Computed values

Calculations on NiTh2N3 (space group Immm) with r²SCAN+rVV10 yield a net moment of 0.00 μB per atom.

When SiSe2 (Ibam) is measured, the formation enthalpy is -180 kJ/mol (298 K, thermochemical tables). Calculations on SiSe2 (space group P21/c) with HSE06+D3 yield an energy of formation of -0.49 eV per atom.

With r2SCAN, we obtain for Na2NiGa6Al20O41 (space group Cm) a density of 4.15 g/cm³, an energy above competing phases of 15 meV/atom and a cohesive energy of 5.95 eV/atom.

Calculations on Lu3Y2Ge3 (space group P63/mcm) with r2SCAN yield an energy of formation of -0.87 eV per atom.